Computed values

Task: estimate the MACE-MPA-0 (machine-learned potential) result for triclinic Li4O5Te (P-1) ((010) in-plane biaxial strain of -3%).
Answer: mean atomic volume 9.3 Å3/atom
In the lab, unstrained Li4O5Te (P-1) shows a volume of 9.12 Å³/atom (diffraction).

Q: What does DFT-LDA give for orthorhombic OSn (Pmn2_1) ((010) in-plane biaxial strain of -2.4%)?
A: The mean atomic volume is 17.1 Å3/atom.
In the lab, unstrained OSn (P4/nmm) shows a volume of 17.48 Å³/atom (diffraction).